## rock-salt PbTe in Fm-3m
PW91 results
cell volume per atom: 35 Å³/atom
experimental value: volume 33.60 Å³/atom (diffraction)

## Hf2TiSiO8 in Cmm2, +2% biaxial strain in the (100) plane
DFT (PBE) results
lattice parameter a: 6.513 Å
b: 6.748 Å
cell length c: 6.230 Å
mass density: 6.804 g/cc
average nearest-neighbor distance: 1.928 Å
shortest center-to-vertex distance in the Si coordination polyhedron: 1.807 Å

## Al-Sn compound AlSn in #187, -1.5% strain applied along the [0001] axis
DFT (PBE) results
wavenumber of the lowest-lying optical phonon at the Brillouin zone centre (negative if imaginary): 117.6 cm⁻¹

## zirconium carbide Zr3C2 in #194, lattice parameters set to Ti3C2 values
r2SCAN meta-GGA results
average nearest-neighbor distance: 2.151 Å
average distance from the Zr site to its first coordination shell: 2.180 Å